Simulation summary

With SCAN, we obtain for 1T-HfSe₂ a theoretical minimum direct band gap of 1.639 eV. Experiment gives it a smallest direct gap of 2.02 eV (1T, reflectivity). With SevenNet-0 (machine-learned potential), we obtain for In₅P₃Bi₂ (space group I4̄m2) (remark: doubtful: it relaxed to a cell whose proportions differ from the given one's by over 8%) a Hill shear modulus of 11.77 GPa, a VRH Young's modulus of 32.23 GPa, a second-order elastic constant C11 of 54.15 GPa, a second-order elastic constant C12 of 29.81 GPa, a second-order elastic constant C13 of 35.61 GPa and a second-order elastic constant C33 of 62.82 GPa. With PBE, we obtain for SrAl₂ZrO₆ (space group Imm2) (at 3 GPa) (remark: doubtful) a directional harmonic mean hole mass ⟨1/mh*⟩⁻¹ of 1.323 mₑ. Calculations on TiAlO₃ (space group R3c) with SevenNet-l3i5 (machine-learned potential) yield a volume of 9.7 Å3/atom. With r2SCAN0, we obtain for cinnabar-type CdTe (space group P3121) (+0.75% biaxial strain in the (0001) plane) a theoretical band-gap energy of 1.68 eV. Experiment gives unstrained CdTe (F-43m) a band gap of 1.47 eV (direct). Calculations on SnZr₂O₆ (space group C2) with PBEsol yield a me* of 0.92 mₑ. Calculations on Hf₃CN₂ (space group P3̄m1) with MACE-MPA-0 (machine-learned potential) yield a Hill shear modulus of 163.8 GPa, a VRH Young's modulus of 409.3 GPa, a second-order elastic constant C11 of 496.6 GPa, a second-order elastic constant C12 of 168.4 GPa, a second-order elastic constant C13 of 166.7 GPa and a second-order elastic constant C33 of 455.2 GPa. Calculations on LiMo3S6 (space group P-3m1) (at 1.5 GPa) with r2SCAN yield a DOS within ~0.2 eV of EF of 0.521 states/eV per atom. With HSE06@PBE, we obtain for Sn₂GeSiO₈ (space group P2/m) (+1.5% (001) biaxial strain) a theoretical band-gap energy of 2.73 eV. Calculations on γ-SnF₂ (ε_[001] = +4.5%, uniaxial) with PBEsol yield a mean ε_trans of -0.969 %. Calculations on H₂ZnSO₅ (space group P1̄) (-3.6% (100) biaxial strain) with PET-MAD-S 1.6 (machine-learned potential) yield a volume of 9.4 Å3/atom. Experimentally, unstrained H2ZnSO5 (C2/c) has a volume of 9.83 Å³/atom (diffraction). Calculations on Li₂CoTiO₄ (space group C2/m) with PBE yield a magnetic moment of 0.38 Bohr magnetons per atom. With r2SCAN, we obtain for Pt₂CuAl₅ (space group Pm) a DOS within ~0.2 eV of EF of 0.286 states/eV per atom. With PBE, we obtain for NbSi₅C₃Ge₃ (space group P3m1) a DOS within ~0.4 eV of EF of 0.302 states/eV per atom. With PW91, we obtain for MnFeCo₃Pd₃ (space group Pmmm) ([100]–[001] shear strain: +1.5%) a DOS within ~0.2 eV of EF of 1.131 states/eV per atom, an electron spin polarization in an energy window around EF of -17.00 % and a max. atomic spin moment ms of 2.997 μB. Calculations on bütschliite K₂CaC₂O₆ with PBE yield a lowest zone-center optical phonon frequency (negative if imaginary) of 53.01 cm^-1, an ε∞ (isotropic average) of 2.519, a direction-averaged n(0) of 1.587 and a birefringence (ne − no) of -0.177. In experiments on it, the refractive index is 1.605 (at 589 nm, in the basal plane). With PET-OMat-S (machine-learned potential), we obtain for Fe₄CoPtNi₂ (space group P4mm) (remark: without LO-TO splitting) a highest Γ-point phonon frequency of 247 cm^-1. With PET-MAD-S 1.6 (machine-learned potential), we obtain for MgZnHfSnO₆ (space group R3) (ε_[0001] = +1.2%, uniaxial) a volume of 11.4 Å3/atom. With PBE+D3(BJ), we obtain for orthorhombic Ca₂Si (space group Pnma) a lowest zone-center optical phonon frequency (negative if imaginary) of 96.91 cm^-1. With r2SCAN+D3(BJ)-ATM, we obtain for CdI2-type HfS₂ a lowest zone-center optical phonon frequency (negative if imaginary) of 157.4 cm^-1. Calculations on a 2D sheet of HfPtS₂Te₂ (εxx = +1.5%, other strain components zero, x ∥ shortest lattice vector) with PBE yield an electron work function of 4.60 eV. With AM05, we obtain for HfTa (space group P4/mmm) a theoretical band-gap energy of 0.00 eV. Calculations on ScSn₂NbO₆ (space group Amm2) with r2SCAN yield a directional harmonic mean hole mass ⟨1/mh*⟩⁻¹ of 0.614 mₑ. With WC, we obtain for Ga₂AlAsSb₂ (space group P3m1) an E_f of -0.17 eV per atom.